Simulation summary

| Formula | Symmetry | System | Theory | Remark | Result | expt. |
|---|---|---|---|---|---|---|
| CdLaAu2Zn2 | P-3m1 | - | HSE06 hybrid DFT | - | near-Fermi-level density of states (DOS, window half-width ≈ 0.2 eV) 0.437 states/eV per atom | - |
| ScTa2In4 | I4/mmm | - | HSE06 hybrid DFT | - | mean atomic volume 21.1 Å³ per atom | - |
| ScCuS2 | R-3m | - | r2SCAN meta-GGA | - | mean atomic volume 21.8 Å³ per atom | ScCuS2 (P3m1): volume = 18.40 Å³/atom (diffraction) |
| FeCo4Pt | P6/mmm | - | PET-OMat-S (machine-learned potential) | - | stiffness matrix element C44 44.18 GPa; ν_H 0.321; v_L (polycrystal) 4.984 km/s; polycrystalline transverse sound velocity 2.560 km/s; elastic Debye temperature θ_D 372.5 K | - |
| Hf4AuCdC2 | P-6m2 | with the lattice vectors of Hf4AuZnC2 | WC | - | near-Fermi-level density of states (DOS, window half-width ≈ 0.2 eV) 0.522 states/eV per atom | - |
| Zr2Mo3Ni | R-3m | - | rVV10 | - | mean atomic volume 17.6 Å³ per atom | - |
| C13H17F2N5O2Pt | P-1 | - | HSE06+D3(BJ) | doubtful | conduction-band effective mass 3.33 m0 | - |
| Cs2CeI6 | Fm-3m | - | r2SCAN meta-GGA | - | ν_H 0.282; v_L (polycrystal) 1.875 km/s; polycrystalline transverse sound velocity 1.034 km/s; elastic Debye temperature θ_D 94.11 K | - |